Computed values

- As2CMn6 (space group P-31m), at 10 GPa: GGA-PBEsol mean density of states in a window of roughly ±0.2 eV centred on E_F 1.189 states/eV per atom, spin polarization near E_F 2.28 %, G_H 58.87 GPa, VRH Young's modulus 164.1 GPa, C11 357.0 GPa, C12 198.8 GPa
- C2SSnTa4 (space group P-6m2): GGA-PBEsol cell volume per atom 14.4 Å^3/atom
- Mo4ReS6Te4 (space group R3m), at 1 GPa: r2SCAN+D3(BJ) lattice constant a 3.289 Å, cell parameter along the c axis 96.35 Å, density 7.023 g/cm³, mean nearest-neighbour distance 2.486 Å, minimum first-shell coordination distance d_min of Mo 2.406 Å, distance from Mo to its farthest first-shell neighbor 2.700 Å
- In3La2S6Y (space group C2/m): SevenNet-0 (machine-learned potential) lowest optical phonon frequency at Γ (imaginary shown as negative) 25.95 1/cm
- CaCuO2 (space group Cmmm), biaxial ε_∥ = -3%, (010) plane: HISS cell volume per atom 11.0 Å^3/atom
- Cr2HfN5Ti2 (space group R3m), biaxial ε_∥ = +2.4%, (0001) plane: r²SCAN lattice constant a 3.116 Å, cell parameter along the c axis 35.94 Å, density 7.391 g/cm³, mean nearest-neighbour distance 2.143 Å, minimum first-shell coordination distance d_min of Hf 2.210 Å, distance from Hf to its farthest first-shell neighbor 2.213 Å
- CoCu4Ni2Pt (space group I4mm): MS-B86bl (remark: doubtful: it includes the strain energy of another functional's geometry) formation energy 0.02 eV atom⁻¹
- BaRh2Bi2 (space group I4/mmm): r2SCAN+rVV10 mean density of states in a window of roughly ±0.2 eV centred on E_F 0.950 states/eV per atom
- AlGaLi2Se4 (space group I-4): HSE calculated lowest direct bandgap 3.625 eV, median optical transition energy E_med 7.063 eV
- Ge4HfTi3 (space group Pmmm): LDA calculated bandgap 0.00 eV
- NiY2Zn (space group P2_1/m): LDA mean density of states in a window of roughly ±0.2 eV centred on E_F 0.863 states/eV per atom
- tetragonal Br3CsPb, ε_[001] = -2%, uniaxial: HSE cell volume per atom 41.0 Å^3/atom [observed: unstrained Br3CsPb (Pnma): volume 39.66 Å³/atom (293 K, diffraction)]
- Ba4Hf3O10 (space group I4/mmm): mBJ electron effective mass 0.58 m₀
- AlN4Sc3 (space group P2_1/m): LDA (remark: doubtful: it includes the strain energy of another functional's geometry) total-energy difference E − E(ordered P2/m) -22.12 meV/atom
- Ba2Nb5O9 (space group P4/mmm), biaxial ε_∥ = +1.5%, (100) plane: HSE mean density of states in a window of roughly ±0.4 eV centred on E_F 0.114 states/eV per atom, energy relative to the unstrained structure 7.651 meV/atom, mean biaxial stress (tension positive) 5.906 GPa
- wurtzite CdTe: GGA-PBEsol C13 28.11 GPa, C33 71.53 GPa, C44 11.81 GPa, VRH Poisson's ratio 0.350, aggregate compressional wave velocity V_P 3.210 km/s, shear sound speed (polycrystalline) 1.540 km/s [observed: CdTe (F-43m): longitudinal speed of sound 3.08 km/s; CdTe (zincblende, F-43m): Poisson's ratio 0.41, transverse speed of sound 1.7 km/s (300 K)]
- CoMo3Ru4 (space group Cmm2): GGA-PBEsol mean density of states in a window of roughly ±0.2 eV centred on E_F 0.928 states/eV per atom, G_H 128.9 GPa, VRH Young's modulus 338.0 GPa, VRH Poisson's ratio 0.311, aggregate compressional wave velocity V_P 6.439 km/s, shear sound speed (polycrystalline) 3.372 km/s
- semseyite (Pb9S21Sb8), [100]–[010] shear strain: +1.12%: GGA-PBEsol calculated bandgap 1.22 eV [observed: unstrained Pb9S21Sb8 (semseyite, C2/c): band gap 1.5 eV]
- Ag2MgPd4Zn (space group P4/mmm): HSE mean density of states in a window of roughly ±0.2 eV centred on E_F 0.212 states/eV per atom
- GaSc5Te4 (space group I4/m): LDA (remark: doubtful: it includes the strain energy of another functional's geometry) formation energy -1.09 eV atom⁻¹
- Sr4In2Zn6Sn3Ge5 (space group Fmm2), -1.5% biaxial strain in the (001) plane: HSE cell volume per atom 22.9 Å^3/atom
- CCo3 (space group R-3c): GGA-PBEsol mean density of states in a window of roughly ±0.2 eV centred on E_F 1.151 states/eV per atom, spin polarization near E_F -58.26 %, maximum spin magnetic moment on a single atom 0.754 Bohr magnetons
- HfMo3N4 (space group C2/m): r²SCAN lattice constant a 12.40 Å, b 2.937 Å, cell parameter along the c axis 5.007 Å, density 10.35 g/cm³, mean nearest-neighbour distance 2.171 Å, lattice parameter β (conventional cell) 113.3 deg
- AuAgF6 (space group R-3): HSE calculated bandgap 1.26 eV